{"formula": "hexagonal Ru1 Si1 Y1", "sg": "#187", "xc": "PET-OMAD-S (machine-learned potential)", "E_f [eV per atom]": -0.70}
{"formula": "monoclinic Cd3 S1 Te3 Zn1", "sg": "#8", "xc": "PBEsol+D3", "volume [Å³ per atom]": 29.4}
{"formula": "monoclinic Hg2 S3 Se1 Te2", "sg": "#8", "xc": "HLE16", "hole eff. mass (directional harmonic avg.) [m_0]": 0.840}
{"formula": "tetragonal Ag3 P1 S4", "sg": "#121", "xc": "r²SCAN+D4", "remark": "doubtful: it includes the strain energy of another functional's geometry", "E_f [eV per atom]": -0.30}
{"formula": "tetragonal Ag4 Br1 Cl3", "sg": "#121", "case": "ε_[001] = +1.5%, uniaxial", "xc": "MACE-MPA-0 (machine-learned potential)", "volume [Å³ per atom]": 29.0}
{"formula": "orthorhombic Co2 Mo1 Ta1", "sg": "#65", "xc": "GGA-PBEsol", "D(E) averaged from about 0.2 eV below to about 0.2 eV above EF [states/eV per atom]": 0.940, "mean Fermi velocity ⟨vF⟩ [10⁵ m/s]": 3.944, "Hill-averaged shear modulus GH [GPa]": 83.69, "Young's modulus (Voigt–Reuss–Hill average) [GPa]": 226.9, "Poisson's ratio (Hill)": 0.355, "longitudinal sound velocity vl (polycrystalline) [km/s]": 5.451}
{"formula": "KRbS", "sg": "P42/mmc", "xc": "PET-OMAD-S (machine-learned potential)", "E_f [eV per atom]": -1.05}
{"formula": "orthorhombic Au1 Cu1 Sb4", "sg": "#43", "xc": "SevenNet-0 (machine-learned potential)", "remark": "doubtful: it relaxed to a cell whose proportions differ from the given one's by over 8%", "frequency of the highest optical mode at Γ in the computed cell [cm-1]": 167.5}
{"formula": "cubic Hf3 Mg1 N4", "sg": "#221", "case": "shear strain of +1.2% between the [001] and [110] directions", "xc": "PET-OMAD-S (machine-learned potential)", "remark": "without LO-TO splitting", "top zone-centre optical mode [cm-1]": 540}
{"formula": "tetragonal Ag2 Ge1 Hg1 S4", "sg": "#82", "xc": "MS1", "E_f [eV per atom]": -0.20}
{"formula": "cubic Cu1 Ge1 La2", "sg": "#225", "xc": "SevenNet-l3i5 (machine-learned potential)", "longitudinal sound velocity vl (polycrystalline) [km/s]": 3.477, "transverse sound velocity vt of the polycrystalline aggregate [km/s]": 1.557, "ΘD (elastic) [K]": 177.7}
{"formula": "tetragonal Ag1 As1 In2 Se2", "sg": "#119", "xc": "HSE12s", "computed smallest direct gap [eV]": 0.665}
{"formula": "monoclinic In2 O7 Si2", "sg": "#14", "xc": "SevenNet-0 (machine-learned potential)", "volume [Å³ per atom]": 12.3, "measured": "In2 O7 Si2 (C2/m): volume = 11.89 Å³/atom (300 K, diffraction)"}
{"formula": "tetragonal In1 N4 Sc2 Y1", "sg": "#119", "case": "(001) in-plane biaxial strain of -2.4%", "xc": "r²SCAN", "cell length a [Å]": 4.550, "length of lattice vector c [Å]": 9.458, "D_calc [g/cm^3]": 5.931, "⟨dNN⟩ [Å]": 2.263, "shortest Y nearest-neighbour distance [Å]": 2.278, "longest Y bond length in the first coordination shell [Å]": 2.444}
{"formula": "orthorhombic C3 Ti2 W2", "sg": "#44", "xc": "r²SCAN+D3(BJ)-ATM+SOC", "D(E) averaged from about 0.2 eV below to about 0.2 eV above EF [states/eV per atom]": 0.370}
{"formula": "orthorhombic Mo2 Ti1", "sg": "#69", "xc": "vdW-DF2", "remark": "without LO-TO splitting", "top zone-centre optical mode [cm-1]": 228}
{"formula": "In2Ga3P2As3", "sg": "Imm2", "xc": "HSE", "longest Ga bond length in the first coordination shell [Å]": 2.474}
{"formula": "rhombohedral Al1 N1 Zr2", "sg": "#160", "xc": "r²SCAN", "D_calc [g/cm^3]": 5.646, "⟨dNN⟩ [Å]": 2.443, "cell length a [Å]": 3.231, "length of lattice vector c [Å]": 21.80, "⟨d⟩ from the Al site to its 13 NNs [Å]": 3.158}
{"formula": "trigonal Ca1 Li2 O2", "sg": "#164", "xc": "HSE", "computed smallest direct gap [eV]": 6.553}
{"formula": "monoclinic Ga1 In3 S1 Se3", "sg": "#8", "xc": "HISS", "computed band gap [eV]": 1.71}
{"formula": "rhombohedral Co1 H6 La1", "sg": "#166", "case": "(0001) in-plane biaxial strain of -1%", "xc": "MS2", "remark": "doubtful: the k-points may have missed a band edge, or a crossing of bands", "computed band gap [eV]": 2.58}
{"formula": "trigonal Ga2 In1 Lu1 N4", "sg": "#156", "case": "constrained to the ScInGa2N4 lattice", "xc": "r²SCAN", "⟨dNN⟩ [Å]": 1.996, "⟨d⟩ from the Lu site to its 4 NNs [Å]": 2.123}
{"formula": "monoclinic S3 Se1 Te2 Zn6", "sg": "#5", "xc": "GGA-PBEsol", "longitudinal sound velocity vl (polycrystalline) [km/s]": 4.508, "transverse sound velocity vt of the polycrystalline aggregate [km/s]": 2.391, "ΘD (elastic) [K]": 282.0}
{"formula": "monoclinic As2 Ga1 In1 O8", "sg": "#5", "xc": "LDA", "electron band mass [m_0]": 0.44}